Calculated properties

formula & space group & case & method & atomic volume [Å³ per atom] & observed \\
\hline
Ba$_3$HfSnO$_7$ (barium hafnium tin oxide) & I4mm & - & MACE-MPA-0 (machine-learned potential) & 16.1 & - \\
ClF & P2$_1$/c & - & rev-vdW-DF2 & 18.6 & - \\
CrRh$_6$Sn intermetallic & P4/mmm & - & MS1 & 14.1 & - \\
Ta$_4$Ir intermetallic & I4/m & - & BEEF-vdW & 17.4 & - \\
C$_4$Te$_6$ & P2$_1$/c & under 4 GPa pressure & r²SCAN+D3(BJ) & 22.8 & - \\
C$_2$CuN$_2$Se$_2$ & C2/m & under 1 GPa pressure & HSE06+D3(BJ) & 16.9 & - \\
BaSn intermetallic & P6$_3$/mmc & - & DFT (r2SCAN) & 43.6 & BaSn (Cmcm): volume = 38.53 Å³/atom (diffraction) \\
PbSnTe$_2$ (lead tin telluride) & P4/mmm & -2.25% biaxial strain parallel to (001) & PET-MAD-S 1.6 (machine-learned potential) & 32.4 & - \\
HgAg$_4$ intermetallic & Immm & - & r²SCAN+rVV10 & 17.7 & - \\
Ca6SnSiO2 & P4/mmm & -2.4% biaxial strain in the (110) plane & SOGGA11 & 22.6 & - \\
InGa5P2Sb4 & P3m1 & - & N12 & 26.4 & - \\
ordered LuSc$_3$Sb$_{0.5}$As$_{3.5}$ & Imm2 & - & DFT (r2SCAN) & 21.8 & - \\